Simulation summary

| Crystal | Space group | System | Theory | Remark | Result | lab value |
|---|---|---|---|---|---|---|
| magnesium mercury oxide (Mg4Hg3O7) | I4/mmm | - | r²SCAN | - | enthalpy of formation -1.72 eV atom⁻¹ | - |
| vanadium boride (V3B4) | Immm | - | HISS | - | cell volume per atom 8.2 A^3/atom | volume 8.62 Å³/atom (295 K, diffraction) |
| scandium yttrium oxide (Sc3YO6) | R-3 | - | HSE | - | computed E_gap 5.93 eV | - |
| lead zirconium titanium oxide (Pb3Zr2TiO9) | P3m1 | - | LDA | doubtful: it includes the strain energy of another functional's geometry | enthalpy of formation -2.79 eV atom⁻¹ | - |
| ZrAl2Si | Cmcm | - | PET-MAD-S 1.6 (machine-learned potential) | - | bulk modulus B_0 103 GPa | - |
| calcium nickel phosphide (Ca2Ni3P4) | P-4m2 | - | r²SCAN | - | lattice parameter along the a axis 3.881 Å; lattice parameter c 9.145 Å; ρ 4.582 g/cm^3; mean nearest-neighbour distance 2.401 Å | - |
| PtSBr2 | P21/m | -2% biaxial strain in the (100) plane | rVV10 | - | cell volume per atom 25.0 A^3/atom | - |
| Bi2OS2 | P4/nmm | +2.25% shear strain between [001] and [100] | HSE06+D3 | without LO-TO splitting | highest-frequency Γ mode without LO–TO splitting 497 cm^-1 | - |